Calculations on LiPbBr3 (space group Pm-3m) with DFT (PBEsol) yield a cell volume per atom of 40 Å³/atom.
Calculations on rutile-type nickel fluoride with DFT (r2SCAN) yield a cell volume per atom of 11 Å³/atom. When it is measured, the volume is 11.11 Å³/atom (diffraction).
With PBE+U, we obtain for Zn2InFeO5 (space group P63/mmc) a cell volume per atom of 12 Å³/atom.
With PET-OMAD-S+D3(BJ) (machine-learned potential), we obtain for Li2TaNbO6 (space group R3) a cell volume per atom of 10 Å³/atom.